Computed values

rhombohedral HNbSe₂ (space group #160); PET-MAD-S 1.6+D3(BJ) (machine-learned potential) (remark: without LO-TO splitting); top zone-centre optical mode: 1375 cm⁻¹
tetragonal AlGaS₅ (space group #82); DD-PBE0; calculated lowest direct bandgap: 2.916 eV
rhombohedral BIn₂N₅Y₂ (space group #166); r²SCAN+rVV10; volume: 11.9 Å³ per atom
Sn3NO4F3 (space group R3), at 5 GPa; HSE; volume: 15.0 Å³ per atom
monoclinic CaMg₃Se₄ (space group #8), under 3 GPa pressure; GGA-PBEsol; total (electronic + ionic) dielectric constant: 10.0
gamma-TiAl (space group P4/mmm), -3% uniaxial strain along [001], other dimensions held; r²SCAN; lowest ω_opt(Γ) (< 0 if imaginary): 298.3 cm⁻¹
Ca2LaTaO6 (space group R-3), +1.6% biaxial strain in the (0001) plane; GGA-PBEsol (remark: without LO-TO splitting); top zone-centre optical mode: 734 cm⁻¹
Au3Sn6BiSb2 (space group C2/m); optB86b-vdW (remark: doubtful: it includes the strain energy of another functional's geometry); E_form: -0.10 eV atom⁻¹
tetragonal NbO₄Y; LDA (remark: doubtful: it includes the strain energy of another functional's geometry); E_form: -3.58 eV atom⁻¹
cubic AgCo₄Nb (space group #216); GGA-PBEsol; C44: 105.5 GPa; largest single-site spin moment (m_max): 0.835 μ_B; Poisson's ratio (Voigt–Reuss–Hill average): 0.309; polycrystalline P-wave velocity: 5.955 km s⁻¹; speed of sound (shear waves, polycrystal): 3.128 km s⁻¹; elastic Debye temperature θ_D: 452.7 K
tetragonal Ca₂O₆RuZn (space group #87), keeping the Sr₂RuZnO₆ lattice; MACE-MPA-0 (machine-learned potential) (remark: without LO-TO splitting); top zone-centre optical mode: 648 cm⁻¹
monoclinic GeNb₂O₈Sr (space group #12), (001) plane strained biaxially by -3%; HSE06+BSE; binding energy E_b of the lowest-energy direct exciton: 1.261 eV; lowest optically allowed excitonic transition energy: 4.740 eV; 589 nm refractive index with excitonic contributions included: 1.940
monoclinic ordered Hf₀.₂₅Zr₀.₇₅O₂ (space group #6); r²SCAN (remark: doubtful: two programs disagree under PBEsol); E_form: -3.67 eV atom⁻¹
monoclinic AsB₃PSb (space group #8); LDA; CBM effective mass: 0.30 m0
antifluorite K₂Te, under uniaxial strain of +1.5% in the [001] direction; SCAN; volume: 44.9 Å³ per atom; vs experimental value: unstrained K2Te (Fm-3m): volume 46.50 Å³/atom (diffraction)
hexagonal Cd₃Cu₂Zr₃ (space group #189), keeping the Zr₃Au₃Cu₂ lattice; HSE; near-Fermi-level density of states (DOS, window half-width ≈ 0.2 eV): 0.832 states/eV per atom
hexagonal IrLiS₂ (space group #194); v2-sregTM; CBM effective mass: 0.44 m0
tetragonal ordered AlAs₀.₈Sb₀.₂ (space group #119); GFN1-xTB (tight binding) (remark: without LO-TO splitting); top zone-centre optical mode: 387 cm⁻¹
rhombohedral AsTeY₂ (space group #166), keeping the Y₂PTe lattice; r²SCAN; basal-plane ρλ: 16.34 10⁻¹⁶ Ω m²; out-of-plane (c-axis) ρλ product: 34.38 10⁻¹⁶ Ω m²
CoGaF6 (space group R-3); r²SCAN; volume: 11.6 Å³ per atom
Ag2O3 (space group Fdd2), -2% biaxial strain in the (100) plane; optB88-vdW (remark: doubtful: it relaxed to a cell whose proportions differ from the given one's by over 8%); volume: 12.5 Å³ per atom; vs experimental value: unstrained Ag2O3 (Fdd2): volume 12.36 Å³/atom (diffraction)
triclinic Sb₂Se₅Sn (space group #1), (001) in-plane biaxial strain of -2.4%, no out-of-plane cell relaxation; HSE06+D3(BJ); calculated lowest direct bandgap: 2.199 eV
tetragonal ordered Mg₀.₄Cd₀.₂Zn₀.₄O (space group #119); HISS; lowest ω_opt(Γ) (< 0 if imaginary): 74.89 cm⁻¹
cubic CoMn₂Sn (space group #216); MS-PBEl (remark: doubtful: the run may have ended in a false, metastable or unconverged electronic or spin state); spin polarisation near the Fermi level: -43.27 %; largest single-site spin moment (m_max): 3.711 μ_B
trigonal AuNiSn₂ (space group #164); LDA; volume: 18.8 Å³ per atom
Ni3AgN (space group Pm-3m), +1.5% biaxial strain in the (001) plane; r²SCAN; magnetization M: 0.24 μB/atom
tetragonal AuPdPtTi (space group #119); SevenNet-0 (machine-learned potential); E_form: -0.66 eV atom⁻¹
orthorhombic BaS₃ (space group #41); r²SCAN; lowest ω_opt(Γ) (< 0 if imaginary): 44.36 cm⁻¹; ⟨ε_∞⟩: 4.530; zero-frequency electronic refractive index (directional average): 2.128
Ti2AlSi (space group P4/mmm); HSE; calculated band gap: 0.00 eV
cubic PbS₄Zn₃ (space group #215); GGA-PBEsol; directionally averaged hole effective mass (harmonic mean): 0.817 m0; C11: 78.73 GPa; C12: 54.96 GPa; C44: -1.30 GPa
Ca4SOF4 (space group C2/m); GGA-PBEsol (remark: doubtful); directionally averaged hole effective mass (harmonic mean): 1.218 m0
orthorhombic CdMg₂STe₂ (space group #21); HISS; CBM effective mass: 0.18 m0